DFT results

cubic BaZrO$_{3}$, Ba-site Sc, 1 in 8 | DFT-HSE06 | calculated widest gap in the density of states around E$_{F}$ 4.583 eV | calculated E$_{gap}$ (HOMO-LUMO) 0.154 eV | maximum spin magnetic moment on a single atom 0.582 μ_B; vs experiment: undoped BaZrO3 (cubic perovskite, Pm-3m): band gap = 4.76 eV (UV-visible transmittance)
Cd$_{3}$S$_{2}$O (Cc) | DFT-r2SCAN | electron effective mass m* 0.13 m_e
Ba$_{4}$NiSbO$_{8}$ (P2/m), Ba-site Sr (site 2 of 2), 1 in 8 | CAM-B3LYP | calculated E$_{gap}$ (HOMO-LUMO) 4.532 eV | net μ$_{spin}$ per cell 2 μ_B | maximum spin magnetic moment on a single atom 1.047 μ_B
4H-SnS$_{2}$ (P6$_{3}$mc), Sn-site Mn, 1 in 18 | rVV10 | calculated widest gap in the density of states around E$_{F}$ 0.502 eV | calculated E$_{gap}$ (HOMO-LUMO) 0.502 eV; vs experiment: undoped SnS2 (4-layer polytype, P63mc): band gap = 2.22 eV (optical absorption)
SrPtAl$_{6}$ (P4/mmm), neutral missing Al atom (5-fold site), 32-atom cell | DFT-r2SCAN | average outward movement of the atoms coordinating the defect site -0.022 angstrom | maximum displacement of a host atom from its unrelaxed position 0.052 angstrom
BaLaAu$_{2}$Sn$_{2}$ (P$\bar{3}$m1), (11$\bar{2}$0) facet, 4.8 Å film | DFT-r2SCAN | average nearest-neighbor distance ⟨d$_{NN}$⟩ 2.918 angstrom | separation of the film's two opposite outermost atomic planes 3.080 angstrom | minimum interatomic distance 2.761 angstrom
Ga3Al2P2As3 (Cm), neutral Al-on-As antisite (next to 3 Al and 1 Ga), 30-atom cell | r²SCAN+D4 | net μ$_{spin}$ per cell 2 μ_B | maximum spin magnetic moment on a single atom 0.284 μ_B
CsNa$_{2}$H$_{3}$ (Immm) | DD-RSH-CAM | calculated widest gap in the density of states around E$_{F}$ 5.328 eV | calculated E$_{gap}$ (HOMO-LUMO) 5.328 eV
Zr$_{3}$Al$_{2}$O (P4$_{1}$32), (001) facet, 7.3 Å film | DFT (LDA) (remark: doubtful: it includes the strain energy of another functional's geometry) | surface energy σ 2.11 J/m²
Ru$_{2}$CoCuAl$_{4}$, (110)-oriented film, about 8 Å thick, with Ir for the outermost Al | optPBE-vdW | density of electronic states g(E) within roughly 0.2 eV on either side of the Fermi level 0.871 states/eV per atom | spin polarisation near the Fermi level -14.57 % | maximum spin magnetic moment on a single atom 1.176 μ_B
ordered HfS$_{1.5}$Se$_{0.5}$ (Pm), free-standing 2D crystal, 1 layer | evGW0@r²SCAN | calculated direct band gap 2.749 eV
Ti2Nb2In (C2/m) | DFT-r2SCAN | density of electronic states g(E) within roughly 0.2 eV on either side of the Fermi level 1.055 states/eV per atom
La$_{3}$Co (Pnma), (100) facet, 10.4 Å film | SOGGA (remark: doubtful: it includes the strain energy of another functional's geometry) | surface energy σ 1.07 J/m²
V$_{3}$CoNi$_{2}$ (P4/mmm), (110) facet, 3.5 Å film | DFT-PBEsol | density of electronic states g(E) within roughly 0.2 eV on either side of the Fermi level 1.462 states/eV per atom
BaNiRuGe$_{2}$ (I$\bar{4}$m2), Ru-site Mn, 1 in 5 | DFT-PBEsol | substitution energy 0.74 eV
SrMn$_{2}$F$_{6}$ (P$\bar{3}$1m), (10$\bar{1}$1) facet, 14.0 Å film | DFT-r2SCAN | surface energy σ 0.48 J/m²
TiNiSb (F$\bar{4}$3m) | DFT-PBEsol | density of electronic states g(E) within roughly 0.2 eV on either side of the Fermi level 1.204 states/eV per atom | average electron speed at the Fermi level 2.330 10⁵ m/s
Hf$_{6}$InN (R$\bar{3}$), (11$\bar{2}$0) facet, 4.2 Å film | DFT-r2SCAN | density of electronic states g(E) within roughly 0.2 eV on either side of the Fermi level 0.946 states/eV per atom
GeClBr (Pmn2$_{1}$), Ge-site Au, 1 in 8 | rev-vdW-DF2 | substitution energy 2.00 eV
Y$_{3}$SbO$_{7}$ (Cmcm), Sb-site Ge, 1 in 4 | DFT-r2SCAN | substitution energy 1.55 eV
Zr$_{2}$NiSi$_{2}$ (C2/m), Si-site In (4-fold site), 1 in 12 | DFT-r2SCAN (remark: doubtful: the average over energy may be far from the value at the Fermi level itself, and can even change the other way) | density of electronic states g(E) within roughly 0.4 eV on either side of the Fermi level 0.513 states/eV per atom
V$_{8}$Pd (I4/mmm) | DFT-PBEsol | average volume per atom 13.1 Å3/atom
NbGaF$_{6}$ (Fm$\bar{3}$m), (001) facet, 9.0 Å film | PET-MAD-S 1.6 (machine-learned potential) | surface energy σ -0.03 J/m²
Nb2W, (001) film, about 10 Å thick, with Si for the outermost Nb | vdW-DF | density of electronic states g(E) within roughly 0.2 eV on either side of the Fermi level 0.599 states/eV per atom